Calculations on Fe3Ge in Pm-3m with DFT (PBE) yield a DOS near E<sub>F</sub> (about ±0.2 eV) of 0.708 states/eV per atom, a Fermi-surface average of v<sub>F</sub> of 2.489 10⁵ m/s, a spin polarization ratio near the Fermi energy of -61.66 % and a highest spin moment of any atom of 2.139 μB. Experimentally, it has an ordered moment of 2.2 μB (for Fe, by magnetisation measurements).
With DFT (PBEsol), we obtain for ordered Ge<sub>0.5</sub>Si<sub>0.5</sub>O<sub>2</sub> in P2<sub>1</sub>/c a calculated E<sub>g</sub> of 2.63 eV.
Calculations on a (001)-oriented film of K (roughly 8 angstroms thick) with rSCAN yield a calculated E<sub>g</sub> of 0.00 eV.
Calculations on the (001) surface of TiGeSi in C2/c (4.4 Å film) with PET-OMAD-S (machine-learned potential) yield a γ<sub>surf</sub> of 1.68 J/m^2.